Computed values

When CoNi2Al6 (space group I4/mmm) is calculated with SevenNet-0 (machine-learned potential), the volume is 14.9 Å³ per atom.
When PbSi2 (space group P3m1) is calculated with MACE-MPA-0 (machine-learned potential), the volume is 26.9 Å³ per atom.
We ran GGA-PBE on Zr3GeSn2 (space group Cm, monoclinic) and found that its volume is 22.1 Å³ per atom.
When Ta2NbSe2Te4 (space group Cm, monoclinic) (+1.5% axial strain in the [001] direction) is calculated with optB88-vdW, the volume is 26.5 Å³ per atom.
We ran PET-MAD-S 1.6 (machine-learned potential) on ordered Sn0.125Si0.875C (space group P3m1, trigonal) ((0001)-plane biaxial strain: +2.4%) and found that its volume is 11.5 Å³ per atom.
When GdFe4B4 (space group P42/n, tetragonal) is calculated with PBE+U, the volume is 10.3 Å³ per atom.
When Ti2Pt2SiGe (space group P-4m2, tetragonal) (-3.6% axial strain in the [100] direction) is calculated with PET-OMAD-S (machine-learned potential), the volume is 16.7 Å³ per atom.
We ran PET-OMAD-S+D3(BJ) (machine-learned potential) on InTe (indium monotelluride) (space group P63/mmc, hexagonal) and found that its volume is 32.9 Å³ per atom. In experiments on InTe (Fm-3m), the volume is 29.22 Å³/atom (diffraction).
We ran PET-MAD-S 1.6 (machine-learned potential) on HfSiO4 (hafnium silicate) (space group R-3m, rhombohedral) ((0001)-plane biaxial strain: +0.75%) and found that its volume is 23.0 Å³ per atom. In the lab, unstrained HfSiO4 (I41/amd) shows a volume of 10.73 Å³/atom (diffraction).
When RhCo11 (space group Pmm2, orthorhombic) is calculated with MACE-MPA-0 (machine-learned potential), the volume is 11.3 Å³ per atom.
When CsAsF6 (cesium hexafluoroarsenate) (space group R-3, rhombohedral) is calculated with GGA-PBEsol, the volume is 17.9 Å³ per atom.
When Pd3Al7 (space group Im-3m, cubic) is calculated with MACE-MPA-0 (machine-learned potential), the volume is 16.8 Å³ per atom.
When TiGe (space group P-3m1, trigonal) is calculated with PET-MAD-S 1.6 (machine-learned potential), the volume is 20.7 Å³ per atom.
When AlGaAsN (space group I212121, orthorhombic) is calculated with GGA-PBEsol, the volume is 15.8 Å³ per atom.
We ran GGA-PBEsol on La2FeAlO6 (space group R-3) (+1.6% biaxial strain in the (0001) plane) (remark: doubtful: the cells may be in different spin or electronic states, so their differences needn't come from the stated change) and found that its volume is 11.1 Å³ per atom.
When Fe3Pt2Ni5 (space group C2/m, monoclinic) ((001)-plane biaxial strain: +4.5%) is calculated with PET-OMat-S (machine-learned potential), the volume is 12.5 Å³ per atom.
When MgZn3O4 (space group P3m1) is calculated with PET-MAD-S 1.6 (machine-learned potential), the volume is 11.8 Å³ per atom.
We ran LDA on L12 Pt3Zn (space group Pm-3m) and found that its volume is 14.2 Å³ per atom. In the lab, it shows a volume of 14.75 Å³/atom (diffraction).
We ran rigid-ion Morse (force field) on GeSi2O6 (space group C2, monoclinic) ((001)-plane biaxial strain: -2.4%) and found that its volume is 13.1 Å³ per atom.
We ran GGA-PBEsol on Zr4Al2CN (space group P-3m1) (-3% uniaxial strain along [11-20]) and found that its volume is 16.3 Å³ per atom.
When S (sulfur) (space group Pm-3m, cubic) is calculated with MACE-MPA-0 (machine-learned potential), the volume is 17.3 Å³ per atom. Experimentally, S (Fddd) has a volume of 25.32 Å³/atom (diffraction).
When MgSiN2 (magnesium silicon nitride) (space group R-3m, rhombohedral) is calculated with SevenNet-0+D3(BJ) (machine-learned potential), the volume is 8.4 Å³ per atom.
We ran PBE+D3(BJ) on GeO2 (space group Ima2) and found that its volume is 19.0 Å³ per atom. Measurements on GeO2 (P42/mnm) find a volume of 9.22 Å³/atom (diffraction).
When TiPtIr2Si4 (space group Pm, monoclinic) is calculated with PET-MAD-S 1.6 (machine-learned potential), the volume is 15.0 Å³ per atom.
When Suzuki phase Na6CdCl8 is calculated with PET-OMAD-S (machine-learned potential), the volume is 23.6 Å³ per atom.
We ran LDA on Ti3Co3GeSi2 (space group P-62m) (at 12 GPa) and found that its volume is 11.8 Å³ per atom.
When MgCdZn2O4 (space group P1, triclinic) is calculated with GGA-PBE, the volume is 13.4 Å³ per atom.
We ran PET-OMAD-S (machine-learned potential) on GaAlAsSb (space group R3m, rhombohedral) ((0001)-plane biaxial strain: +2.4%) and found that its volume is 26.8 Å³ per atom.
When PbSnO2 (space group R3m, rhombohedral) is calculated with PET-MAD-S 1.6 (machine-learned potential), the volume is 18.5 Å³ per atom.
We ran GGA-PBE on TaCoNiAl (space group P4mm, tetragonal) and found that its volume is 13.0 Å³ per atom.
We ran GGA-PBE on Cu2In2SSe3 (space group C2, monoclinic) and found that its volume is 24.5 Å³ per atom.
When TiVO4 (space group Pc, monoclinic) is calculated with PET-OMat-S (machine-learned potential), the volume is 10.6 Å³ per atom.